DFT results

formula; symmetry; system; observed; method; remark; result
ordered Zr0.5Ti0.5N; No. 123; at 6 GPa; -; PET-OMAD-S (machine-learned potential); without LO-TO splitting; highest Γ-point phonon frequency 600 cm^-1
rock-salt HfN; No. 225; +3.6% biaxial strain in the (111) plane; -; PET-OMat-S (machine-learned potential); -; "E(ε) − E(0) 36.91 meV atom⁻¹; half-trace of the in-plane stress tensor (compression negative) 14.03 GPa"
AlGaIn2N4; No. 6; -; -; HSE; -; calculated minimum direct band gap 1.644 eV
Cu2V6CO; No. 123; +1.5% biaxial strain in the (001) plane; -; GGA-PBE; -; perpendicular strain ε_⊥ along the (001) normal -1.126 %
3R-MoSSe; R3m; +1% uniaxial strain along [11-20]; -; PBE+D3(BJ); -; frequency of the lowest Γ-point optical mode (negative values denote imaginary frequencies) 205.2 cm^-1
Li2AgPd; Fm-3m; -; -; DFT-LDA; without LO-TO splitting; highest Γ-point phonon frequency 439 cm^-1
Zn6MgO7; No. 12; -; -; GGA-PBE; doubtful: it includes the strain energy of another functional's geometry; enthalpy of formation -1.46 eV atom⁻¹
hexagonal-diamond Ge; -; -1.6% biaxial strain in the (10-10) plane; -; optB86b-vdW; -; "E(ε) − E(0) 5.708 meV atom⁻¹; half-trace of the in-plane stress tensor (compression negative) -2.343 GPa"
ZrSSe; No. 164; -; -; PBE+D3(BJ); -; bulk modulus B_0 37 GPa
Ta3BiN4O4; Cm; -; -; r²SCAN; -; electron band mass 1.76 m_0
Si2GeO6; No. 21; +2.4% uniaxial strain along [100], other dimensions held; -; HSE06@PBE; -; calculated minimum direct band gap 6.520 eV
ZnPt2La; No. 194; -; -; GGA-PBEsol; doubtful: the average over energy may be far from the value at the Fermi level itself, and can even change the other way; mean density of states in a window of roughly ±0.4 eV centred on E_F 0.457 states/eV per atom
Si5C3; No. 8; -2.4% biaxial strain in the (001) plane; -; r²SCAN; -; "length of lattice vector a 10.47 Å; unit-cell edge length b 3.145 Å; lattice constant c 6.016 Å; ρ 2.990 g/cm³; average nearest-neighbor distance 1.839 Å; min. Si–1NN distance 1.858 Å"
TaCrN2; No. 123; on the lattice of TiTaN2; -; LAK; -; "mean density of states in a window of roughly ±0.2 eV centred on E_F 0.405 states/eV per atom; ⟨v_F⟩ 6.625 10⁵ m/s; spin polarization P close to the Fermi level 18.31 %; highest spin magnetic moment among all atomic sites 3.049 Bohr magnetons"
Fe3Cr3Ge2; No. 187; -; -; GGA-PBE; -; "mean density of states in a window of roughly ±0.2 eV centred on E_F 0.854 states/eV per atom; spin polarization P close to the Fermi level -5.31 %; highest spin magnetic moment among all atomic sites 1.925 Bohr magnetons"
LuLaO3; No. 156; +2.4% biaxial strain in the (0001) plane, other dimensions held; -; GGA-PBE; -; frequency of the lowest Γ-point optical mode (negative values denote imaginary frequencies) 87.47 cm^-1
Sn3HfS8; No. 10; -; -; DFT-LDA; -; calculated E_g 0.00 eV
ZnSiN2; No. 160; -; -; PET-OMat-S+D3(BJ) (machine-learned potential); -; "G_H 92.18 GPa; E_VRH 235.2 GPa; elastic constant C11 318.8 GPa; elastic constant C12 108.6 GPa; elastic constant C13 88.33 GPa; elastic constant C33 365.9 GPa"
Al3Ta2C4; No. 194; -; -; PET-OMAD-S (machine-learned potential); -; "elastic constant C44 169.4 GPa; isotropic Poisson ratio (VRH) 0.223; polycrystalline longitudinal sound velocity 7.048 km/s; polycrystalline shear wave velocity 4.211 km/s; Debye temperature from elastic constants 623.4 K"
rhodochrosite (MnCO3); -; -1% biaxial strain in the (0001) plane; unstrained MnCO3 (R-3c): volume = 10.28 Å³/atom (diffraction); PET-OMat-S (machine-learned potential); -; average volume per atom 10.7 Å3/atom
Fe2CoPd; I4/mmm; -; -; GGA-PBE; -; "mean density of states in a window of roughly ±0.2 eV centred on E_F 0.946 states/eV per atom; ⟨v_F⟩ 3.214 10⁵ m/s; spin polarization P close to the Fermi level -68.08 %; highest spin magnetic moment among all atomic sites 2.812 Bohr magnetons"
orthorhombic perovskite NbKO3; -; -; -; PBE0@PBE; -; calculated E_g 4.49 eV
NiAgIn; P3m1; -; -; SevenNet-l3i5 (machine-learned potential); -; enthalpy of formation -0.01 eV atom⁻¹
CdPdLi2; No. 225; on the lattice of Li2PdAg; -; DFT-LDA; doubtful; ⟨v_F⟩ 9.341 10⁵ m/s